First-principles data

HfLaPd6 (space group P4/mmm) by r²SCAN => ΔH_f -0.85 eV atom⁻¹
MnCo3Si4 (space group R3), (10-11) surface by r²SCAN => r²SCAN adsorption energy of H -0.47 eV, r²SCAN adsorption energy of S -1.28 eV, E_ads(H) − E_ads(S) (r2SCAN) 0.82 eV
Au2Nb3 (space group I4/mmm) by r²SCAN => mean atomic volume 17.7 Å³/atom; vs experimental value: volume = 17.34 Å³/atom (diffraction)
Ga2N3Zr5 (space group R-3m), neutral N vacancy (V_N), N-rich by r²SCAN => defect formation energy 3.93 eV
C16O48Ti7W (space group P-1) by r²SCAN => ΔH_f -1.91 eV atom⁻¹
As7Ni12Sr2 (space group P-6) by r²SCAN => magnetic moment 0.00 μB per atom
terbium bromide (space group P63/mmc) by r2SCAN+rVV10 => ΔH_f -2.04 eV atom⁻¹
CaSc7Hf16N16 (space group Fmmm) by r²SCAN => magnetic moment 0.00 μB per atom
Ge8STe7 (space group R3m) by HSE06 => theoretical E_gap 0.59 eV
N6Nb5 (space group P63/mcm), interstitial H atom (H_i) by r²SCAN => E_bind (single H interstitial) -0.62 eV, relaxation volume of one H interstitial 2.3 Å3, M_tot(host cell + one H atom) − M_tot(host cell) 0.00 Bohr magnetons
(100)-oriented ClCu8Ge4Mg4Te15 surface (space group Cm) by r²SCAN => surface energy σ 0.31 J m⁻²
(001)-oriented Ga2NaPSe2 surface (space group I-4m2) by r2SCAN+rVV10 => surface energy σ 0.29 J m⁻²
Cu2SSe2Sn (space group Cc) by r2SCAN+rVV10 => bulk elastic modulus 70 GPa
(210)-oriented B2Cu2SSe3 surface (space group C2) by r²SCAN => surface energy σ 0.39 J m⁻²
Ba3S7Zr2 (space group I4/mmm) by r²SCAN => G 34 GPa, Young modulus 86 GPa; vs experimental value: Ba3S7Zr2 (P42/mnm): Young's modulus = 69 GPa (nanoindentation of a single crystal)
sodium hexabromorhenate (space group P-31m) by r2SCAN+rVV10 => G 6 GPa, Young modulus 14 GPa
CoSc2Sn6 (space group Cmmm) by r²SCAN => crystal density 7.13 g cm⁻³, formation energy with respect to competing phases 28 meV per atom, cohesive energy of the solid 3.88 eV atom⁻¹, total DOS at the Fermi energy 0.43 per eV per atom
lanthanum tantalate (space group Pbcm) by r²SCAN => mean atomic volume 13.8 Å³/atom; vs experimental value: LaTaO4 (Cmc21): volume = 13.61 Å³/atom (diffraction)
(101)-oriented CCr2Ge2Th surface (space group P4/mmm) by r2SCAN+rVV10 => surface energy σ 1.69 J m⁻²
(10-17)-oriented Ge4SSnTe4 surface (space group R3m) by r2SCAN+rVV10 => surface energy σ 0.41 J m⁻²
LaMo16O48Y15 (space group Cm) by r2SCAN+U => crystal density 6.30 g cm⁻³, formation energy with respect to competing phases 2 meV per atom
(201)-oriented CuSi2Ti2 surface (space group P4/mbm) by r²SCAN => surface energy σ 1.77 J m⁻²
CaNdTe2 (space group P4/nmm) by r²SCAN => ΔH_f -1.80 eV atom⁻¹
IrNbTa2 (space group Fm-3m) by r²SCAN => elongation of the equilibrium crystal habit 1, equilibrium crystal shape (ECS) flatness 1, weighted surface energy γ̄ (Wulff shape) 2.855 J m⁻², ΔE_f (5 nm particle) -0.075 eV atom⁻¹, Wulff crystal sphericity 0.96